Simulation summary

We ran HSE on AgGaSi3H2Br3 [C2/m] and found that its calculated direct band gap is 2.21 eV.
We ran r²SCAN+U+rVV10 on MnO(SO4) [C2/c, #15] and found that its calculated direct band gap is 1.08 eV.
We ran PBE0 on Y3Be2P4N11 [P4bm] and found that its calculated direct band gap is 4.21 eV, its calculated electronic band gap Eg with SOC included is 4.17 eV, its mass per unit volume is 4.29 g cm⁻³ and its signed distance to the hull of all other phases (positive above) is 76 meV atom⁻¹.
We ran HSE on CsZnAsO4 [P21/c, #14] and found that its calculated direct band gap is 5.19 eV and its calculated electronic band gap Eg with SOC included is 5.12 eV.
We ran HSE on LiAgSc2Se2S2 [R-3m, #166] and found that its calculated direct band gap is 3.00 eV, its calculated electronic band gap Eg with SOC included is 2.10 eV, its mass per unit volume is 4.44 g cm⁻³ and its signed distance to the hull of all other phases (positive above) is 45 meV atom⁻¹.
We ran HSE on NaSbTe2 [C2/c, #15] and found that its calculated direct band gap is 0.65 eV and its calculated electronic band gap Eg with SOC included is 0.51 eV. Experiment gives NaSbTe2 (alloy, Fm-3m) a band gap of 0.47 eV.
We ran HSE on La4Ga6O15 [Ima2] and found that its calculated direct band gap is 4.78 eV.
When SrCa2N2 [C2/m, #12] is calculated with HSE, the calculated direct band gap is 1.91 eV.
When Sr16Ge3As2Te7 [P1] is calculated with HSE, the calculated direct band gap is 1.38 eV and the calculated electronic band gap Eg with SOC included is 1.34 eV.
When SbSe2 [C2/m, #12] is calculated with HSE, the calculated direct band gap is 1.29 eV.
When DyNbO4 [I41/a] is calculated with HSE (remark: 4f levels left out), the calculated direct band gap is 5.62 eV and the calculated electronic band gap Eg with SOC included is 5.45 eV. In the lab, DyNbO4 (C2/c) shows an optical gap of 4.93 eV (from a fit with excitons, not a Tauc plot, at room temperature, by diffuse reflectance, on a powder). In the lab, DyNbO4 (monoclinic fergusonite, C2/c) shows a band gap of 4.93 eV (powder, UV-vis diffuse reflectance).
When HfTe3O8 [Ia-3, #206] is calculated with HSE, the calculated direct band gap is 5.31 eV, the mass per unit volume is 6.11 g cm⁻³ and the signed distance to the hull of all other phases (positive above) is -22 meV atom⁻¹.
When Sr3GeI2 [C2/m, #12] is calculated with HSE, the calculated direct band gap is 1.19 eV and the calculated electronic band gap Eg with SOC included is 1.03 eV.
When YIn2(BO3)3 [P-3c1, #165] is calculated with HSE, the calculated direct band gap is 5.73 eV, the calculated electronic band gap Eg with SOC included is 5.27 eV, the mass per unit volume is 5.01 g cm⁻³ and the signed distance to the hull of all other phases (positive above) is 12 meV atom⁻¹.
When Rb2HgH4 [Fddd] is calculated with r²SCANh, the calculated direct band gap is 3.47 eV, the calculated electronic band gap Eg with SOC included is 3.45 eV and the mass per unit volume is 4.06 g cm⁻³.
When MgHgIn4Se8 [R3m, #160] is calculated with HSE, the calculated direct band gap is 0.74 eV and the calculated electronic band gap Eg with SOC included is 0.47 eV.
We ran HSE on BN [P63/mmc] and found that its calculated direct band gap is 5.42 eV. When BN (hexagonal (layered), P63/mmc) is measured, the smallest direct gap is 6.42 eV (film, 300 K, photocurrent excitation spectroscopy).
When Li2Ag4Mg3Cd3F18 [P4/mbm] is calculated with HSE, the calculated direct band gap is 3.50 eV.
We ran HSE on GePBr [Pnnm] and found that its calculated direct band gap is 2.90 eV.
When Ga2AlSe2S2 [P-3m1] is calculated with HSE, the calculated direct band gap is 2.58 eV.
We ran HSE on Cs3Mo5RuSb3Se3 [Amm2, #38] and found that its calculated direct band gap is 0.80 eV.
We ran HSE on Ca2BeAs2 [Ibam, #72] and found that its calculated direct band gap is 1.58 eV and its calculated electronic band gap Eg with SOC included is 1.17 eV.
When NiCoRh4O8 [F-43m, #216] is calculated with r²SCAN, the calculated direct band gap is 0.79 eV.
We ran HSE on K2ZnSnO4 [I-4] and found that its calculated direct band gap is 3.55 eV, its mass per unit volume is 4.00 g cm⁻³ and its signed distance to the hull of all other phases (positive above) is 17 meV atom⁻¹.
We ran HSEsol on SnMoO4F2 [P-1, #2] and found that its calculated direct band gap is 4.60 eV, its calculated electronic band gap Eg with SOC included is 4.51 eV, its mass per unit volume is 4.66 g cm⁻³ and its signed distance to the hull of all other phases (positive above) is 16 meV atom⁻¹.
We ran HSE on Pb19Ti6RuO14I36 [P3, #143] and found that its calculated direct band gap is 2.23 eV.
When Sr3Ga3Ge2TaO14 [P321] is calculated with HSE, the calculated direct band gap is 5.45 eV, the calculated electronic band gap Eg with SOC included is 5.37 eV, the mass per unit volume is 5.41 g cm⁻³ and the signed distance to the hull of all other phases (positive above) is -12 meV atom⁻¹.
When WSi2O7 [P42212] is calculated with HSE, the calculated direct band gap is 4.89 eV.
We ran HSEsol on Ca2ZnH6 [P42/mnm] and found that its calculated direct band gap is 3.23 eV, its mass per unit volume is 2.23 g cm⁻³ and its signed distance to the hull of all other phases (positive above) is 192 meV atom⁻¹.
When Ba4WO7 [P21] is calculated with B3LYP, the calculated direct band gap is 4.58 eV, the mass per unit volume is 6.27 g cm⁻³ and the signed distance to the hull of all other phases (positive above) is 24 meV atom⁻¹.
We ran HSE on Ga2SiO5 [Pnma] and found that its calculated direct band gap is 5.53 eV.
We ran HSE on NaSiBO4 [I-4] and found that its calculated direct band gap is 7.97 eV.